Calculated properties

Compound & Symmetry & System & Theory & Remark & Result & expt. \\
\hline
TiMoCu & P4/nmm, tetragonal & Ta at the Ti position (TaTi), 1/8 substitution & r2SCAN-L & - & density of states within about 0.4 eV of the Fermi level 0.573 states/eV per atom & - \\
Pd2AgCuIn & R3m, rhombohedral & - & PBEsol & - & density of states within about 0.4 eV of the Fermi level 0.523 states/eV per atom & - \\
WMoRu3Co3 & P-6m2, hexagonal & - & PBEsol & - & density of states within about 0.4 eV of the Fermi level 0.932 states/eV per atom & - \\
Sr2LaRh4Sb3 & P-4m2, tetragonal & neutral Sb monovacancy (VSb) (4-fold site), periodic cell with 30 atoms & optB88-vdW & - & density of states within about 0.4 eV of the Fermi level 0.697 states/eV per atom & - \\
FeB-type ZrGe & - & - & N12 & doubtful: the average over energy may be far from the value at the Fermi level itself, and can even change the other way & density of states within about 0.4 eV of the Fermi level 0.327 states/eV per atom & - \\
SrLaRu2Ge2 & P4mm & - & BEEF-vdW & - & density of states within about 0.4 eV of the Fermi level 0.675 states/eV per atom & - \\
SrCu4As2 & P42/mnm, tetragonal & Mg at the Cu position (MgCu), 1/16 substitution & r2SCAN+D3(BJ) & - & density of states within about 0.4 eV of the Fermi level 0.215 states/eV per atom & - \\
Pt7Ag5 & P2/m, monoclinic & - & SOGGA & - & density of states within about 0.4 eV of the Fermi level 0.900 states/eV per atom & - \\
In2SnGeTe4 & P2/m, monoclinic & - & SCAN+rVV10 & - & density of states within about 0.4 eV of the Fermi level 0.397 states/eV per atom & - \\
KFe2Se3 & Cmcm & - & r2SCAN & - & density of states within about 0.4 eV of the Fermi level 0.496 states/eV per atom; spin polarisation near the Fermi level 44.17 %; largest spin moment on one atom 2.334 μB & ordered moment = 2.1 μB (for Fe, 5 K, neutron powder diffraction) \\
Sc5S7 & C2/m, monoclinic & neutral S monovacancy (VS) (site 2 of 4), periodic cell with 36 atoms & HSE06 & - & density of states within about 0.4 eV of the Fermi level 0.201 states/eV per atom & - \\
ScB2C & Pmma, orthorhombic & - & HSE06 & - & density of states within about 0.4 eV of the Fermi level 0.205 states/eV per atom & - \\